Computed values

Formula	Symmetry	Case	Method	Remark	Result	lab value
Na7BiO6	R3	-	G0W0+BSE	-	E_B of the lowest-lying direct exciton 1.323 eV; first bright exciton energy E_X 2.664 eV	-
Ag2KSbSe4	I-42m, no. 121	(100) in-plane biaxial strain of +0.5%	DFT (LDA)	-	mean density of states in a window of roughly ±0.2 eV centred on E_F 0.034 states/eV per atom	-
CsCl-type iron monosilicide	-	(111) in-plane biaxial strain of +2%	rev-vdW-DF2	-	mean density of states in a window of roughly ±0.2 eV centred on E_F 0.347 states/eV per atom; strain energy per atom 8.369 meV per atom; average in-plane stress (tensile positive) 6.609 GPa	-
Al4Cd3ZnMg4	P-43m, no. 215	-	DFT-PBEsol	-	average volume per atom 21.3 A^3/atom	-
IrBaSiO6	P312, no. 149	under uniaxial strain of +2% in the [11-20] direction	DFT-PBEsol	-	mean density of states in a window of roughly ±0.2 eV centred on E_F 0.590 states/eV per atom; electron spin polarization in an energy window around E_F 26.05 %; maximum local spin moment 0.523 μ_B	-
Nb2W2Ta	I4/mmm, no. 139	-	DFT-r2SCAN	-	mean density of states in a window of roughly ±0.2 eV centred on E_F 0.846 states/eV per atom; directionally averaged bare plasma frequency 7.182 eV; unscreened plasma energy in the basal plane 7.580 eV; Drude ħω_p (c-axis component) 6.311 eV; ρ_0λ averaged over transport directions 6.513 10⁻¹⁶ Ω m²; resistivity–mean free path product in the basal plane 5.774 10⁻¹⁶ Ω m²	-
Al8CoSc2	P4/mmm, no. 123	-	HISS+SOC	-	calculated electronic band gap 0.00 eV	-
NaO3	P21	-	DFT-r2SCAN	-	unit-cell edge length a 4.348 Å; lattice parameter b 4.096 Å; length of lattice vector c 6.124 Å; mass per unit volume 2.270 g/cc; average nearest-neighbor distance 1.598 Å; conventional unit cell angle β 107.8 degrees	-
Au2ZrCl6	P-3m1	-	DFT-r2SCAN	-	mass per unit volume 3.639 g/cc; average nearest-neighbor distance 2.447 Å; unit-cell edge length a 7.617 Å; length of lattice vector c 6.338 Å; average distance from Au to its 12 nearest neighbors 4.065 Å	-
W10MoNb	P-1, no. 2	-	DFT-HSE06	-	formation enthalpy -0.03 eV/atom	-
InCu2Sr2Si	P4mm, no. 99	-	optB86b-vdW	-	formation enthalpy -0.29 eV/atom	-
Al3InBa2	Cm, no. 8	-	DFT-PBEsol	-	formation enthalpy -0.33 eV/atom	-
Sn2Ir3Ti3Li3Si	Imm2, no. 44	-	DFT-PBEsol	-	average volume per atom 14.5 A^3/atom	-
TiBaN2	I-42d, no. 122	-	DFT-r2SCAN	-	average volume per atom 17.0 A^3/atom	-
Mg2CuAlSe4	I-42m	-	PET-OMAD-S (machine-learned potential)	-	lowest zone-center optical phonon frequency (negative if imaginary) 64.85 cm⁻¹	-
2H-tungsten(IV) selenide	P63/mmc, no. 194	(0001) in-plane biaxial strain of +3%	GFN1-xTB (tight binding)	-	average volume per atom 19.8 A^3/atom	unstrained WSe2 (P63/mmc): volume 20.15 Å³/atom (diffraction)
thallium indium selenide	R3m, no. 160	-	DFT-HSE06	-	calculated electronic band gap 0.87 eV	TlInSe2 (I4/mcm): band gap 1.1 eV
Al2GaSb3	I-4m2, no. 119	under 1 GPa pressure	PBEsol+D3(BJ)	-	calculated lowest direct band-gap energy E_dir 0.748 eV	-
Sr2Pt2GaGe	P4mm	-	SevenNet-l3i5 (machine-learned potential)	doubtful: it relaxed to a cell whose proportions differ from the given one's by over 8%	average volume per atom 25.8 A^3/atom	-
FePtNi	I4mm	-	MACE-MPA-0 (machine-learned potential)	-	incompressibility 206 GPa	-
Nb3MoS8	R3m	-	r²SCAN+D3(BJ)	-	mass per unit volume 4.612 g/cc; average nearest-neighbor distance 2.435 Å; unit-cell edge length a 6.595 Å; length of lattice vector c 18.10 Å; average distance from Mo to its 6 nearest neighbors 2.427 Å; average distance from Nb to its 6 nearest neighbors 2.462 Å	-
La3CuSiSe7	P63	-	HISS+SOC	-	average volume per atom 25.5 A^3/atom	-
PtPdCa2H8	C2/m, no. 12	-	DFT-r2SCAN	-	unit-cell edge length a 7.900 Å; lattice parameter b 4.839 Å; length of lattice vector c 7.769 Å; mass per unit volume 5.002 g/cc; average nearest-neighbor distance 1.784 Å; conventional unit cell angle β 119.4 degrees	-
Pt2NiGa	P4/mmm	+6.75% shear strain between [001] and [100]	HSE12s	doubtful	shear stress component 6.185 GPa	-